Computed values

Cu3SbS4 (space group P-43m) by DFT (PBEsol) -> V/N 19.2 A^3/atom; vs experimental value: Cu3SbS4 (I-42m): volume = 19.49 Å³/atom (diffraction)
Mn6Te5S (space group R3) by DFT (PBEsol) -> V/N 20.3 A^3/atom
AuTaF6 (space group P42/mcm) by DFT (PBEsol) -> crystallographic density Dx 6.784 g/cc, mean distance to the closest neighbouring atom 1.975 angstrom, unit-cell edge length a 5.041 angstrom, unit cell dimension c 9.478 angstrom, mean distance d_avg of the 4 nearest atoms from the Au site 2.431 angstrom
In8Sn3 (space group C2/m) by optB88-vdW (remark: doubtful: the k-mesh, or the interpolation on it, may be too coarse) -> density of states within about 0.4 eV of the Fermi energy 0.426 states/eV per atom
Cr5Si (space group P-3m1), on the lattice of Fe5Si by r2SCAN meta-GGA -> density of states within about 0.2 eV of the Fermi energy 0.776 states/eV per atom
Co2Pt4AuCu (space group P4mm) by EAM (force field) (remark: without LO-TO splitting) -> highest phonon wavenumber at q = 0 (without LO–TO splitting) 241 cm⁻¹
Mn (space group P63/mmc), at 10 GPa by TASK -> density of states within about 0.2 eV of the Fermi energy 1.164 states/eV per atom
C2N2O6S2 (space group C2/c), at 3 GPa by HSE06+D3(BJ) -> calculated direct band gap 5.333 eV
AlSbSiS (space group P3m1), on the lattice of AlAsSiS by mBEEF -> calculated band-gap energy 0.00 eV
V2WFe2 (space group R-3m) by DFT (PBEsol) -> V/N 12.4 A^3/atom
ErB2C (space group Pmma) by DFT (PBEsol) -> calculated band-gap energy 0.00 eV
CoPdCu4Zn6 (space group I4/mmm) by PET-OMat-S (machine-learned potential) -> elastic stiffness constant C44 82.27 GPa, ν_VRH 0.373, longitudinal wave velocity of the polycrystalline aggregate 4.356 km s⁻¹, transverse elastic wave velocity in the polycrystal 1.959 km s⁻¹, Debye characteristic temperature from elastic data 279.0 K